Calculated properties

Task: estimate the DFT (LDA) result for Sc₃Si₂ (P4/mbm).
Answer: volume 18.2 Å³ per atom

Q: What does DFT-HSE06 give for chalcopyrite cadmium germanium diarsenide (+3% axial strain in the [110] direction)?
A: The volume is 25.6 Å³ per atom.

Q: What does r2SCAN+D3(BJ)-ATM give for LiZrPtGa (F-43m)?
A: The volume is 15.5 Å³ per atom.

Q: What does DFT-PBEsol give for Ti₂V₃Cr (R-3m)?
A: The volume is 14.0 Å³ per atom.

Task: estimate the DFT-PBEsol result for Nb₂VRh (P4/mmm) (+4.5% isotropic strain within the (001) plane).
Answer: volume 16.1 Å³ per atom

Task: estimate the r2SCAN+D3(BJ) result for Hf₂ZrMoN₄ (Pmmm).
Answer: volume 11.2 Å³ per atom

Task: estimate the DFT-PBEsol result for SnSi3 (Cmcm) (-1% biaxial strain in the (001) plane).
Answer: volume 22.8 Å³ per atom

Task: estimate the TM result for magnesium telluride (MgTe) (R3m).
Answer: volume 33.2 Å³ per atom
Experimentally, MgTe (P63mc) has a volume of 33.00 Å³/atom (diffraction).

Q: What does WC give for CsRbPdH₄ (Pmmm)?
A: The volume is 21.8 Å³ per atom.

Task: estimate the BEEF-vdW result for Mg₂Ni (I4/mcm).
Answer: volume 17.4 Å³ per atom
Experiment gives Mg2Ni (P6222) a volume of 17.17 Å³/atom (diffraction).

Q: What does DFT-HSE06 give for Be₂Si₂P₃Bi (C2)?
A: The volume is 18.7 Å³ per atom.

Task: estimate the MS-B86bl result for 2H delafossite copper(I) aluminate (-4.5% axial strain in the [1-100] direction).
Answer: volume 9.9 Å³ per atom
Experiment gives unstrained CuAlO2 (P63/mmc) a volume of 9.99 Å³/atom (diffraction).

Q: What does r2SCAN+D3(BJ)-ATM+SOC give for AgAlP2Se5S (P1)?
A: The volume is 23.1 Å³ per atom.

Task: estimate the PBEsol+D3 result for ordered MgSe₀.₂₅Te₀.₇₅ (R3m) (-0.8% isotropic strain within the (0001) plane).
Answer: volume 30.9 Å³ per atom

Task: estimate the DFT-r2SCAN result for La₃LuLi₄O₄ (I4mm).
Answer: volume 23.8 Å³ per atom

Q: What does DFT (LDA) give for Ga₃Al₃TeSe₂S₃ (P31m) (-1% isotropic strain within the (0001) plane)?
A: The volume is 23.1 Å³ per atom.

Task: estimate the r2SCAN+D3(BJ) result for elemental fluorine (F) (R-3m) (at 4 GPa) (remark: doubtful: two programs disagree under rVV10).
Answer: volume 11.3 Å³ per atom

Task: estimate the WC result for MnHgCl₂ (C2/m).
Answer: volume 22.0 Å³ per atom

Q: What does HISS give for IrAl₅ (Pmmm) (+2.4% isotropic strain within the (010) plane)?
A: The volume is 15.3 Å³ per atom.

Q: What does DFT-r2SCAN give for YSc2N (R-3m)?
A: The volume is 19.8 Å³ per atom.

Q: What does r2SCAN+rVV10 give for nickel diselenide (NiSe₂) (P-3m1) (+2.4% isotropic strain within the (0001) plane)?
A: The volume is 18.4 Å³ per atom.
When unstrained NiSe2 (Pa-3) is measured, the volume is 17.67 Å³/atom (diffraction).

Task: estimate the PET-MAD-S 1.6 (machine-learned potential) result for Al₃B₂N₅ (R3m).
Answer: volume 8.6 Å³ per atom

Task: estimate the optPBE-vdW result for MgY₂Rh₂ (Immm) (at 3 GPa).
Answer: volume 20.5 Å³ per atom

Task: estimate the vdW-DF2 result for In₂GaTe₃ (P-3m1) (-1% isotropic strain within the (0001) plane).
Answer: volume 33.9 Å³ per atom

Q: What does r2SCAN+rVV10 give for ScCo₄Zn (F-43m) (+3% axial strain in the [111] direction)?
A: The volume is 12.9 Å³ per atom.

Task: estimate the rev-vdW-DF2 result for SbSeBr (P3m1).
Answer: volume 29.8 Å³ per atom

Task: estimate the r2SCAN+D3(BJ)-ATM result for Cu₂HgSnSe₃Te (Cm).
Answer: volume 25.7 Å³ per atom

Task: estimate the PET-OMAD-S (machine-learned potential) result for Ir2PdIn3 (P4/mmm).
Answer: volume 16.8 Å³ per atom

Q: What does DFT-HSE06 give for magnesium molybdate (MgMoO₄) (C2/c)?
A: The volume is 11.5 Å³ per atom.
Measurements on MgMoO4 (C2/m) find a volume of 13.23 Å³/atom (293 K, diffraction).

Task: estimate the SG4 result for cobalt distannide (CoSn₂) (I4/mcm) (-3% axial strain in the [110] direction).
Answer: volume 17.4 Å³ per atom
Experiment gives unstrained CoSn2 (I4/mcm) a volume of 18.42 Å³/atom (diffraction).

Q: What does BEEF-vdW give for Fe3N2 (I4/mmm) (+1.5% uniaxial strain along [100]) (remark: not the ground state)?
A: The volume is 9.6 Å³ per atom.

Task: estimate the DFT-r2SCAN result for ordered Hg₀.₂Zn₀.₈Te (I-4m2).
Answer: volume 29.9 Å³ per atom